Formula  Symmetry  Method  Remark  Formation energy per atom [eV/atom]  measured
PbSi4C5  I-4, tetragonal  AM05  doubtful: it includes the strain energy of another functional's geometry  0.14  -
copper(II) sulphide  P6_3mc, hexagonal  DFT-LDA  -  -0.29  CuS (P63/mmc): formation enthalpy = -54 kJ/mol (298 K, thermochemical tables)